DFT results

When a neutral Cd vacancy (site 1 of 7) in Cd7Se2Te5 (space group R3m) (42-atom cell) is calculated with HSE06, the calculated max. energy gap near E_F is 0.688 eV and the calculated energy of the lowest unoccupied state relative to the highest occupied state is 0.000 eV. Experiment gives Cd7Se2Te5 (alloy, F-43m) a band gap of 1.39 eV (film, 295 K, band-edge). We ran PBEsol on CsNaMgCdSb2 (space group Cm) and found that its volume per atom is 31.5 Å³ per atom. We ran BEEF-vdW on Ba₄O₃S (space group P4̄3m, #215) and found that its ΔH_f is -2.42 eV/atom. We ran PBEsol on a Zn dopant on an In site (Zn_In) in Au₄InSn₂ (space group Pbam, #55) (1/4 substitution) and found that its substitutional energy is 0.29 eV. When HfInPtRh(100) surface (space group I4̄m2, #119) (film thickness 6.3 Å) is calculated with r2SCAN+SOC (remark: doubtful: it includes the strain energy of another functional's geometry), the surface energy σ is 1.81 J m-2. We ran r²SCAN on Ca₅Pb₃ (space group P6₃/mcm, #193) and found that its density of states N(E) averaged over approximately E_F ± 0.4 eV is 0.607 states/eV per atom. When Hf substituting for V in B2 VRu (space group Pm-3m) (1 in 16) is calculated with r²SCAN, the density of states N(E) averaged over approximately E_F ± 0.4 eV is 1.467 states/eV per atom. When K2Hf2Br5Cl (space group Amm2) is calculated with MACE-MPA-0 (machine-learned potential), the ΔH_f is -1.38 eV/atom.